Ca2Pt2Cd (Immm) by LDA -> N(E) within ~0.4 eV of EF 0.396 states/eV per atom
Ba₄CuAuAs₂ (P4/mmm, #123), 1/1 superlattice by HSE06 -> ΔHf -0.88 eV atom⁻¹
ordered ZrCuSi₀.₅Ge₀.₅P (P-4m2, #115), 1/1 superlattice by TPSS -> N(E) within ~0.4 eV of EF 0.186 states/eV per atom
Nb2SeS (Pmm2), 3 + 3 superlattice by PBEsol -> ΔHf -0.87 eV atom⁻¹
ordered KAu₂As₀.₅P₀.₅ (Pc, #7), 2/2 superlattice by r2SCAN -> electron band mass 0.29 m₀
SnGeS4 (I-4), 1 + 1 superlattice by r2SCAN -> volume 26.4 A^3/atom
ZrSeHI, two-dimensional crystal, bilayer, parallel stacking, Se over H by HLE17 (remark: doubtful) -> EA 4.00 eV
B2 PdAl (Pm-3m, #221) by rev-vdW-DF2 -> incompressibility 157 GPa
Ag2ScAlO4 (P2/m), 1 + 1 superlattice by MACE-MPA-0 (machine-learned potential) -> ΔHf -2.21 eV atom⁻¹
TiV3 (P4/nmm) by PET-MAD-S 1.6 (machine-learned potential) -> elastic stiffness constant C44 17.99 GPa, νH 0.404, polycrystalline P-wave velocity 4.999 km s⁻¹, polycrystalline shear wave velocity 2.010 km s⁻¹, elastic Debye temperature θD 278.4 K
Ba2MoWO8 (I-4), 1 + 1 superlattice by SevenNet-l3i5 (machine-learned potential) -> Hill-averaged shear modulus GH 22.58 GPa, polycrystalline Young's modulus (Hill) 59.43 GPa, highest Γ-point phonon frequency of the simulation cell 865.5 cm-1, νH 0.316, polycrystalline P-wave velocity 3.958 km s⁻¹, polycrystalline shear wave velocity 2.053 km s⁻¹
RuIrNi4Al2C (P4/mmm), 2 + 2 superlattice by PBEsol -> ΔHf -0.34 eV atom⁻¹
TaCo₂ (Cmmm, #65) by PBEsol -> volume 12.3 A^3/atom; vs measured: TaCo2 (Fd-3m): volume = 12.59 Å³/atom (diffraction)
CrFeCoRu (Pmm2, #25), 4/4 superlattice by MACE-MPA-0 (machine-learned potential) -> ΔHf 0.09 eV atom⁻¹
ordered Cs₀.₅Rb₀.₅MgSb (P4mm, #99) by PBEsol -> ΔHf -0.60 eV atom⁻¹
YLuNb₂O₈ (P-1, #2), 2/2 superlattice by MGGAC -> directionally averaged hole effective mass (harmonic mean) 1.799 m₀
ordered Mg₀.₅Zn₀.₅S (P3m1, #156), 1/1 superlattice by HISS -> calculated bandgap energy 4.23 eV
FeIr₂Co (P4/mmm, #123) by SevenNet-0 (machine-learned potential) -> elastic stiffness constant C44 116.7 GPa, highest Γ-point phonon frequency of the simulation cell 205.5 cm-1, νH 0.372, polycrystalline P-wave velocity 4.941 km s⁻¹, polycrystalline shear wave velocity 2.233 km s⁻¹, elastic Debye temperature θD 320.5 K
Sc₄Ir₂CoNi (R-3m, #166), 2/2 superlattice by HSE06 -> ΔHf -0.81 eV atom⁻¹
LaPtGe₂ (Cmcm, #63) by SevenNet-l3i5 (machine-learned potential) -> ΔHf -0.96 eV atom⁻¹
CuPtCo2O4 (P2/m), 1 + 1 superlattice by SevenNet-l3i5 (machine-learned potential) -> Hill-averaged shear modulus GH 35.99 GPa, polycrystalline Young's modulus (Hill) 95.80 GPa, νH 0.331, polycrystalline P-wave velocity 4.106 km s⁻¹, polycrystalline shear wave velocity 2.065 km s⁻¹, elastic Debye temperature θD 311.6 K
Pd4TeS (P-6m2), 1 + 1 superlattice by optPBE-vdW -> ΔHf -0.14 eV atom⁻¹
Ta₅V₅Cu₂ (Pmma, #51), 2/2 superlattice by r2SCAN -> average distance between Ta and its 14 nearest neighbours 2.937 angstrom
Lu₄Sb₂BiAs (R-3m, #166), 1/1 superlattice by PET-MAD-S 1.6 (machine-learned potential) -> ΔHf -1.24 eV atom⁻¹